{"formula": "MnPtCoAl", "sg": "F-43m", "xc": "HSE12s", "c44 [GPa]": 90.86, "highest spin moment of any atom [Bohr magnetons]": 4.291, "Voigt-Reuss-Hill Poisson ratio ν_VRH": 0.277, "polycrystalline longitudinal elastic wave velocity v_l [km s⁻¹]": 4.625, "polycrystalline transverse sound velocity [km s⁻¹]": 2.568, "Θ_D (elastic) [K]": 351.9}
{"formula": "ZrAg3", "sg": "Pm-3m", "xc": "GGA-PBEsol", "V/N [A^3/atom]": 18.4}
{"formula": "Mg2WMo", "sg": "P4mm", "xc": "GGA-PBEsol", "V/N [A^3/atom]": 18.0}
{"formula": "Ca2Pt2Al", "sg": "Immm", "case": "+1.5% uniaxial strain along [001]", "xc": "r²SCAN", "a-axis lattice constant [Å]": 4.109, "lattice parameter b [Å]": 5.699, "c-axis lattice parameter [Å]": 9.172, "ρ_calc [g/cc]": 7.689, "mean distance to the closest neighbouring atom [Å]": 2.733, "d_min(Al–first shell) [Å]": 2.510}
{"formula": "Mn2PtNiN", "sg": "P4/mmm", "case": "P = 10 GPa", "xc": "GGA-PBEsol", "net magnetization [μB per atom]": 1.14}
{"formula": "CoCu11", "sg": "C2/m", "case": "ε_biax = +3% in the (010) plane", "xc": "r²SCAN", "V/N [A^3/atom]": 11.9}
{"formula": "Y2ZnMnO6", "sg": "C2/m", "case": "no spin", "xc": "GGA-PBEsol", "V/N [A^3/atom]": 10.8}
{"formula": "N", "sg": "R-3c", "xc": "PET-MAD-S 1.6+D3(BJ) (machine-learned potential)", "V/N [A^3/atom]": 21.2}
{"formula": "CaReF6", "sg": "R-3", "case": "ε_[0001] = -0.8%, uniaxial", "xc": "HSE", "highest spin moment of any atom [Bohr magnetons]": 2.695, "median energy of optical transitions [eV]": 13.58}
{"formula": "Sc2FeSn4Ge2", "sg": "I4/mmm", "xc": "GGA-PBEsol", "minimum optical phonon frequency ω_min at the Γ point (imaginary modes negative) [1/cm]": 46.40}
{"formula": "Nb6Pt7", "sg": "R-3m", "xc": "HSE", "average DOS within approximately ±0.4 eV of the Fermi level [states/eV per atom]": 0.680}
{"formula": "epsilon-In2S3", "case": "under +1.8% shear between [11-20] and [1-100]", "xc": "GGA-PBEsol", "calculated band gap [eV]": 0.44, "expt.": "unstrained In2S3 (beta, tetragonal, I41/amd): band gap = 2.0 eV (single crystal, optical absorption)"}
{"formula": "Zr3Ru2Pt", "sg": "P4/mmm", "case": "ε_biax = +3% in the (001) plane", "xc": "vdW-DF3-opt2", "average DOS within approximately ±0.2 eV of the Fermi level [states/eV per atom]": 0.928}
{"formula": "dry ice (CO2)", "xc": "HSE06+D3", "remark": "doubtful", "reciprocal of the direction-averaged inverse hole effective mass [m_e]": 5.114}
{"formula": "PtTa2S4Se2", "sg": "C2/m", "case": "ε_[010] = +1.2%, uniaxial", "xc": "rev-vdW-DF2", "average DOS within approximately ±0.2 eV of the Fermi level [states/eV per atom]": 0.150, "elastic strain energy [meV/atom]": 1.356, "uniaxial stress (tension positive) [GPa]": 1.918}
{"formula": "AuGaSTe", "sg": "P3m1", "xc": "LDA", "V/N [A^3/atom]": 24.7}